First-principles data

At the HSE06+D3 level, Ne [Im-3m] (remark: doubtful: two programs disagree under rVV10) shows a directional harmonic mean hole mass ⟨1/m_h*⟩⁻¹ of 4.824 m₀.
According to DFT (r2SCAN), HgPb7Se7Te [P3m1] has a theoretical band gap of 0.0 eV.
At the r2SCAN+D3(BJ) level, C6H4BrNO [P21] (remark: doubtful: this method may have relaxed the cell to another structure than the given one) shows an a of 7.449 Å, a lattice parameter c of 11.29 Å and a conventional-cell β of 106.6 degrees. Experiment gives it a = 6.436, b = 3.837, c = 12.878 Å (single crystal, 100 K, single-crystal diffraction, on the paper's own axes).
According to TASK, KBi2NbO6 [R3] has an effective mass of electrons of 2.05 m₀.